Calculations on Ga4PAs3 in P-43m (on the lattice of In4PAs3) with DFT-r2SCAN (remark: without LO-TO splitting) yield a highest-frequency Γ mode without LO–TO splitting of 244 cm-1. Calculations on α-Ti in P63/mmc (+1.6% biaxial strain in the (0001) plane) with PET-MAD-S 1.6 (machine-learned potential) (remark: without LO-TO splitting) yield a highest-frequency Γ mode without LO–TO splitting of 196 cm-1. Calculations on Sr4HgSnS6 in P-3m1 with PET-OMat-S (machine-learned potential) (remark: without LO-TO splitting) yield a highest-frequency Γ mode without LO–TO splitting of 256 cm-1. With MACE-MPA-0 (machine-learned potential), we obtain for a sheet of CoCl2 (+1% uniaxial strain in its plane, at right angles to a shortest lattice vector) (remark: without LO-TO splitting) a highest-frequency Γ mode without LO–TO splitting of 216 cm-1. With MACE-MPA-0 (machine-learned potential), we obtain for Ba2OsAlSe6 in Fm-3m (remark: without LO-TO splitting) a highest-frequency Γ mode without LO–TO splitting of 203 cm-1. With MACE-MPA-0 (machine-learned potential), we obtain for LiIn2Sn in Fm-3m (remark: without LO-TO splitting) a highest-frequency Γ mode without LO–TO splitting of 163 cm-1. With MACE-MPA-0+D3(BJ) (machine-learned potential), we obtain for 1T-HfSe2 (remark: without LO-TO splitting) a highest-frequency Γ mode without LO–TO splitting of 212 cm-1. Calculations on Cd2SeTe in R3m with DFT-PBE (remark: without LO-TO splitting) yield a highest-frequency Γ mode without LO–TO splitting of 163 cm-1. With DFT-PBE, we obtain for ScInN2 in P3m1 (remark: without LO-TO splitting) a highest-frequency Γ mode without LO–TO splitting of 545 cm-1. With DFT-PBE, we obtain for Cd2SeS in P-4m2 (+0.75% biaxial strain in the (001) plane) (remark: without LO-TO splitting) a highest-frequency Γ mode without LO–TO splitting of 234 cm-1. With PET-OMat-S (machine-learned potential), we obtain for HfWV2Si4 in Pm (remark: without LO-TO splitting) a highest-frequency Γ mode without LO–TO splitting of 456 cm-1. Calculations on CoGe in P213 (on the lattice of CoSi) with PET-OMat-S (machine-learned potential) (remark: without LO-TO splitting) yield a highest-frequency Γ mode without LO–TO splitting of 354 cm-1. Calculations on BiFe2AlO6 in R3 with DFT-PBE (remark: without LO-TO splitting) yield a highest-frequency Γ mode without LO–TO splitting of 596 cm-1. Calculations on HfSSe in C2/m (at 6 GPa) with PBE+D3(BJ) (remark: without LO-TO splitting) yield a highest-frequency Γ mode without LO–TO splitting of 330 cm-1. With DFT-PBE, we obtain for CuAu-ordered GaAlN2 (remark: without LO-TO splitting) a highest-frequency Γ mode without LO–TO splitting of 673 cm-1. With EAM (force field), we obtain for Fe2CoNi in P4mm (remark: without LO-TO splitting) a highest-frequency Γ mode without LO–TO splitting of 297 cm-1. With MACE-MPA-0 (machine-learned potential), we obtain for Mg3HgSeSTe2 in P3m1 (remark: without LO-TO splitting) a highest-frequency Γ mode without LO–TO splitting of 345 cm-1. Calculations on LaLuO2S in P3m1 (+1.5% biaxial strain in the (0001) plane) with SevenNet-l3i5 (machine-learned potential) (remark: without LO-TO splitting) yield a highest-frequency Γ mode without LO–TO splitting of 684 cm-1. With DFT-PBE, we obtain for Ga2AlN3 in R3 (+2.4% biaxial strain in the (0001) plane, other dimensions held) (remark: without LO-TO splitting) a highest-frequency Γ mode without LO–TO splitting of 647 cm-1. With DFT-r2SCAN, we obtain for SiGe in P-6m2 (-0.5% biaxial strain in the (10-10) plane) (remark: without LO-TO splitting) a highest-frequency Γ mode without LO–TO splitting of 477 cm-1. Experimentally, Si0.5Ge0.5 (diamond-type random alloy, Fd-3m) has a highest zone-centre phonon of 490 cm⁻¹ (film, 300 K, Raman scattering). Calculations on Na2SnMoO6 in R-3 with DFT-PBEsol (remark: without LO-TO splitting) yield a highest-frequency Γ mode without LO–TO splitting of 864 cm-1. With DFT-PBE, we obtain for NiFe in Pm-3m (remark: without LO-TO splitting) a highest-frequency Γ mode without LO–TO splitting of 208 cm-1. With DFT-PBEsol, we obtain for InBN2 in P3m1 (remark: without LO-TO splitting) a highest-frequency Γ mode without LO–TO splitting of 1136 cm-1. With GFN1-xTB (tight binding), we obtain for In6PAs4Sb in P3m1 (remark: without LO-TO splitting) a highest-frequency Γ mode without LO–TO splitting of 334 cm-1. With PBE+D3(BJ), we obtain for WMo3S8 in P-6m2 (+2% biaxial strain in the (0001) plane, other dimensions held) (remark: without LO-TO splitting) a highest-frequency Γ mode without LO–TO splitting of 459 cm-1. Calculations on thenardite (Na2SO4) with DFT-r2SCAN (remark: without LO-TO splitting) yield a highest-frequency Γ mode without LO–TO splitting of 1150 cm-1. Experiment gives it a highest zone-centre phonon of 1154 cm⁻¹ (thenardite, Raman spectroscopy). Calculations on SnPtS4 in P-3m1 with PBE+D3(BJ) (remark: without LO-TO splitting) yield a highest-frequency Γ mode without LO–TO splitting of 348 cm-1. With MACE-MPA-0 (machine-learned potential), we obtain for RbYSn2O6 in I-42m (remark: without LO-TO splitting) a highest-frequency Γ mode without LO–TO splitting of 683 cm-1. With SevenNet-0 (machine-learned potential), we obtain for Co2CO in P-6m2 (remark: without LO-TO splitting) a highest-frequency Γ mode without LO–TO splitting of 439 cm-1. With MACE-MPA-0 (machine-learned potential), we obtain for gray tin (Sn) (at 6 GPa) (remark: without LO-TO splitting) a highest-frequency Γ mode without LO–TO splitting of 190 cm-1. In experiments on Sn (diamond cubic (alpha-Sn), Fd-3m), the highest zone-centre phonon is 198 cm⁻¹ (film, 300 K, Raman spectroscopy). With SevenNet-l3i5 (machine-learned potential), we obtain for ZrTi3O8 in Cmmm (+3% shear strain between [100] and [010]) (remark: without LO-TO splitting) a highest-frequency Γ mode without LO–TO splitting of 755 cm-1. With r2SCAN+D3(BJ)-ATM, we obtain for calcite-type MgCO3 (remark: without LO-TO splitting) a highest-frequency Γ mode without LO–TO splitting of 1462 cm-1. When it is measured, the highest zone-centre phonon is 1446 cm⁻¹ (single crystal, Raman).